Crystal	Symmetry	Case	Method	V/N [A^3/atom]	experiment
trigonal TiPt<sub>2</sub>S<sub>2</sub>Se<sub>4</sub>	P3m1	under biaxial strain of -1% in the (0001) plane	r2SCAN+D3(BJ)	20.6	-
tetragonal La<sub>2</sub>O<sub>2</sub>Te	I4/mmm	+1.5% axial strain in the [110] direction	DFT-r2SCAN	22.6	unstrained La2O2Te (I4/mmm): volume 22.13 Å³/atom (diffraction)